| crystal | space group | system | functional | volume [Å^3/atom] | experiment |
|---|---|---|---|---|---|
| Na2CuSbO4 | P-6m2 | - | revPBE | 15.0 | - |
| B2 MgAu | Pm-3m | - | RPBE | 18.7 | volume 17.48 Å³/atom (diffraction) |
| Zr2PtNiSn2 | R3m | -1.5% uniaxial strain along [1-100] | DFT-PBE | 20.6 | - |
| ordered Si0.625Ge0.375 | P-43m | at 1 GPa | PET-MAD-S 1.6 (machine-learned potential) | 20.8 | - |